Simulation summary

Ga2BN3 (space group R3, no. 146) / GGA-PBEsol / hole effective mass (harmonic mean over directions) 0.618 m0
Ti2NbHfO8 (space group Pmmm, no. 47) / r²SCAN / unit-cell parameter a 3.050 Å / cell parameter along the b axis 6.651 Å / c-axis lattice parameter 6.681 Å / density ρ 6.067 g/cm3 / mean nearest-neighbour distance 1.992 Å / shortest O nearest-neighbour distance 1.969 Å
Zn2MgO3 (space group P63mc, no. 186), at 3 gigapascals / GGA-PBEsol / CBM effective mass 0.22 m0
Pd2Si (space group P-62m), +2.4% uniaxial strain along [1-100] / PET-MAD-S 1.6 (machine-learned potential) / average volume per atom 14.2 Å^3/atom [experiment: unstrained Pd2Si (P-62m): volume = 13.94 Å³/atom (diffraction)]